## Sc5InGaN7 in R3m
LDA results
calculated direct band gap: 0.862 eV

## TlGaF₆ in #148
DD-r2SCANH results
calculated E_gap: 7.24 eV

## layered lithium chromium oxide in #166, +0.8% uniaxial strain parallel to [0001]
PBEsol results
remark: not the ground state
electron band mass: 1.16 m_0

## Sc₄PSeS₂ in #10
r2SCAN results
shortest Se nearest-neighbour distance: 2.729 Å
longest Se–X distance (X = first-shell neighbor): 2.741 Å

## PbCdZn₂Se₄ in #156
r2SCAN results
average volume per atom: 27.7 Å³/atom

## Mn₄Co₈SnPb₃ in #221, +1.6% uniaxial strain parallel to [001]
MACE-MPA-0 (machine-learned potential) results
E(ε) − E(0): 1.059 meV per atom
uniaxial stress (+ tensile, − compressive): 1.463 GPa

## MgInSnSb in #99, uniaxial strain ∥ [001]: +1.5%, transverse dimensions constant
LDA results
remark: doubtful
average DOS within approximately ±0.2 eV of the Fermi level: 0.421 states/eV per atom
average Fermi velocity: 8.951 10⁵ m/s

## CaCd₂AsSb in #156, with the lattice vectors of CaMg₂AsSb
PBEsol results
C44: 22.15 GPa
Poisson's ratio νH in the Hill approximation: 0.290
longitudinal sound speed in the polycrystalline material: 3.794 km/s
speed of sound (shear waves, polycrystal): 2.064 km/s
θD from elastic constants: 233.3 K

## CaMgPH in #166, +2% biaxial strain parallel to (0001)
PBEsol results
electron band mass: 0.47 m_0

## RhCu₇ in #187, at 2.5 GPa
LDA results
average DOS within approximately ±0.2 eV of the Fermi level: 0.399 states/eV per atom

## ZnInGaSe3Te in P1, -1.2% uniaxial strain along [100]
HSE06 results
calculated E_gap: 1.95 eV

## NbSnPtS₆ in #156
r2SCAN+rVV10 results
average volume per atom: 20.5 Å³/atom

## SrPdCl6 in R-3m
r2SCAN0 results
calculated E_gap: 2.78 eV

## C₁₆H₂Br₂F₁₀N₄ in #2, at 4 GPa
HISS results
calculated direct band gap: 2.924 eV
mh* (harmonic average over directions): 1.925 m_0

## Ba4CuAgIn2O8 in I4/mmm
PBEsol results
average DOS within approximately ±0.4 eV of the Fermi level: 0.339 states/eV per atom

## IrCo₄ in #12, -2.4% uniaxial strain parallel to [100]
SOGGA results
average DOS within approximately ±0.2 eV of the Fermi level: 1.509 states/eV per atom
degree of spin polarisation around EF: -17.50 %
maximum site-projected spin moment: 1.492 Bohr magnetons

## Bi₂Te₃ (bismuth telluride) in #167
PET-MAD-S 1.6 (machine-learned potential) results
average volume per atom: 38.4 Å³/atom
experiment: Bi2Te3 (R-3m): volume 33.95 Å³/atom (diffraction)

## Rh₄Co₄Hg₄Al₃Ga in #215, at 1.5 GPa
PBEsol results
magnetic moment per atom: 0.05 Bohr magnetons per atom

## Sc₂W₂BC₂ in #1
HSE06 results
average volume per atom: 13.3 Å³/atom

## Ni3Ag5 in Cmmm, spins alternating (100) planes
r2SCAN results
average DOS within approximately ±0.4 eV of the Fermi level: 0.929 states/eV per atom
maximum site-projected spin moment: 0.491 Bohr magnetons

## Ti₅Pt₄Au in #123
r2SCAN results
average volume per atom: 15.5 Å³/atom

## Hf₄MnRh₃ in #123
r2SCAN+rVV10+SOC results
average volume per atom: 16.6 Å³/atom

## CsHg₂GaTe₄ in #23
PET-OMat-S (machine-learned potential) results
lowest zone-centre optic mode frequency (negative when imaginary): 15.76 1/cm

## HgSnN₂ in #122
MS-B86bl results
average volume per atom: 16.5 Å³/atom

## Sr₃CaAg₈ in #5, at 0.5 GPa
r2SCAN results
average volume per atom: 24.7 Å³/atom

## Li₂MgCdAs₂ in #115
PBEsol results
remark: doubtful
static dielectric constant κ: 16.3

## PdTe₅ in #12, -1% biaxial strain parallel to (001)
r2SCAN results
lattice constant a: 7.892 Å
cell length b: 4.063 Å
unit-cell parameter c: 11.07 Å
density: 6.978 g/cc
average distance from each atom to its closest neighbor: 2.814 Å
shortest Te nearest-neighbour distance: 2.683 Å

## Hf₂SnSe₃Te₃ in #156
rev-vdW-DF2 results
remark: doubtful: the average over energy may be far from the value at the Fermi level itself, and can even change the other way
average DOS within approximately ±0.2 eV of the Fermi level: 0.316 states/eV per atom

## MnHgSSe in P3m1
MACE-MPA-0 (machine-learned potential) results
remark: not the ground state
formation enthalpy: -0.31 eV/atom

## CsNa₂As in #160
rSCAN results
remark: doubtful: it includes the strain energy of another functional's geometry
energy per atom referenced to the Pmmn structure: 23.66 meV per atom

## KNaNb₂O₆ (potassium sodium niobate) in #8
r2SCAN results
average volume per atom: 12.7 Å³/atom

## Hf₂SnGeO₈ in #119, shear strain of +1.5% between the [110] and [001] directions
AM05 results
calculated E_gap: 3.23 eV